We ran DFT (LDA) on Co3Ni (P-6m2) and found that its magnetic moment is 1.34 μB per atom.
When Sn$_2$Ge$_5$Si (P3m1) ([0001] axis strained uniaxially by +3%) is calculated with HISS, the energy relative to the unstrained cell is 10.54 meV/atom and the uniaxial stress, positive in tension is 4.388 GPa.
When Zr$_3$Cu$_3$SiGe$_2$ (P$\bar{6}$2m) is calculated with hybrid DFT (HSE06), the density of states within about 0.2 eV of the Fermi level is 0.411 states/eV per atom.
We ran SCAN on InAl$_3$As$_4$ (I4/mmm) and found that its density of states within about 0.2 eV of the Fermi level is 0.459 states/eV per atom.
We ran hybrid DFT (HSE06) on Sc$_2$Ir$_3$Zn (P$\bar{3}$m1) and found that its lowest optical phonon at the zone centre (negative if imaginary) is 119.6 cm⁻¹.
When SrPb$_2$SiCl$_2$ (Immm) is calculated with rVV10, the volume is 31.3 Å³ per atom.
When CdZn3S3Se (R3m) is calculated with Stillinger-Weber (force field) (remark: without LO-TO splitting), the highest zone-center phonon is 449 cm⁻¹.
When CaCu$_2$Al$_3$ (P6/mmm) is calculated with hybrid DFT (HSE06), the density of states within about 0.2 eV of the Fermi level is 0.239 states/eV per atom.
When Pt2GaSi (P4/mmm) is calculated with hybrid DFT (HSE06) (remark: doubtful: it includes the strain energy of another functional's geometry), the formation energy is -0.50 eV per atom.
We ran MACE-MPA-0 (machine-learned potential) on La$_2$Ni$_2$GeP (P$\bar{6}$m2) and found that its formation energy is -0.95 eV per atom.
When Sn$_3$Si$_5$GeC$_3$ (Cm) is calculated with r2SCAN+D3(BJ)-ATM, the volume is 18.1 Å³ per atom.
When CaCu2GaSi (I4mm) (on the lattice of CaRh2GaSi) is calculated with hybrid DFT (HSE06), the density of states within about 0.2 eV of the Fermi level is 0.322 states/eV per atom.
When ZnSc$_2$SeS$_3$ (Cm) is calculated with r2SCAN+D3(BJ)-ATM, the hole mass (harmonic mean over directions) is 2.465 m_e.
We ran SOGGA on PbSnSSe (R3m) (+1.6% (0001) biaxial strain) and found that its volume is 25.9 Å³ per atom.
When Ra$_2$AsI (R$\bar{3}$m) is calculated with DFT (PBEsol), the formation energy is -1.42 eV per atom.
We ran DFT (PBEsol) on InAlP$_2$ (I$\bar{4}$2d) (-3% (001) biaxial strain) (remark: without LO-TO splitting) and found that its highest zone-center phonon is 459 cm⁻¹.
When HfNbVN$_3$ (P312) is calculated with DFT (LDA), the density of states within about 0.4 eV of the Fermi level is 0.512 states/eV per atom, the spin polarisation near the Fermi level is -9.36 % and the largest spin moment on one atom is 0.751 μB.
When NaBaSF (P4/nmm) is calculated with DFT (r2SCAN), the lowest optical phonon at the zone centre (negative if imaginary) is 71.57 cm⁻¹, the mean electronic relative permittivity is 3.445, the long-wavelength refractive index (mean over directions) is 1.856 and the birefringence (extraordinary less ordinary index) is -0.065.
When In$_7$P$_2$As$_4$Sb (R3m) is calculated with PET-OMAD-S (machine-learned potential) (remark: without LO-TO splitting), the highest zone-center phonon is 309 cm⁻¹.
When AgP$_2$ (P2$_1$/c) (+2% (100) biaxial strain) is calculated with PET-OMat-S (machine-learned potential), the volume is 19.7 Å³ per atom. When unstrained AgP2 (P21/c) is measured, the volume is 18.76 Å³/atom (diffraction).
When Zr$_2$Te (P$\bar{3}$m1) is calculated with SevenNet-l3i5 (machine-learned potential) (remark: without LO-TO splitting), the highest zone-center phonon is 209 cm⁻¹.
We ran GFN1-xTB (tight binding) on Pd$_8$Te (I4/mmm) ([001] axis strained uniaxially by +2%) and found that its volume is 15.7 Å³ per atom.
When Ba$_3$Sr (I4/mmm) is calculated with MACE-MPA-0 (machine-learned potential), the volume is 60.9 Å³ per atom.
We ran DFT (LDA) on NbVB$_2$ (Amm2) and found that its density of states within about 0.2 eV of the Fermi level is 0.288 states/eV per atom and its mean Fermi velocity is 4.412 10⁵ m/s.
When GeAs$_4$STe$_6$ (P$\bar{3}$m1) is calculated with DFT (LDA), the calculated smallest direct gap is 0.314 eV.
We ran SevenNet-0 (machine-learned potential) on Ta$_2$O$_5$ (C2/m) (+1% (100) biaxial strain) (remark: doubtful: it relaxed to a cell whose proportions differ from the given one's by over 8%) and found that its energy relative to the unstrained cell is 1.358 meV/atom and its mean in-plane stress, positive in tension is 1.138 GPa.
We ran DFT (LDA) on YCo$_4$Ga (F$\bar{4}$3m) and found that its magnetic moment is 0.47 μB per atom. In the lab, YCo4Ga (alloy, P6/mmm) shows a saturation moment per atom of 0.7167 μB (4 K, magnetisation to 9 T).
When Ge$_4$S$_2$SeTe (Cm) (at 2 GPa) is calculated with DFT (r2SCAN), the lowest optical phonon at the zone centre (negative if imaginary) is 58.40 cm⁻¹.
When Hf$_3$ZrZn$_2$N$_2$ (Cm) is calculated with DFT (PBEsol), the longitudinal speed of sound in a polycrystal is 4.891 km/s, the transverse speed of sound in a polycrystal is 2.741 km/s and the elastic Debye temperature is 366.2 K.
We ran HISS on Zr$_2$InAl (P4/mmm) (+1% (100) biaxial strain) and found that its density of states within about 0.2 eV of the Fermi level is 0.472 states/eV per atom, its mean Fermi velocity is 5.573 10⁵ m/s, its energy relative to the unstrained cell is 3.276 meV/atom and its mean in-plane stress, positive in tension is 2.434 GPa.
When Cs$_2$Cd$_2$SSe$_2$ (C2/m) (+2% (100) biaxial strain) is calculated with DFT (r2SCAN), the lowest optical phonon at the zone centre (negative if imaginary) is 29.59 cm⁻¹.
We ran HSEsol on Pt₃TeSSe₄ (P3m1) (+2% isotropic strain within the (0001) plane) and found that its density of states within about 0.2 eV of the Fermi level is 0.219 states/eV per atom.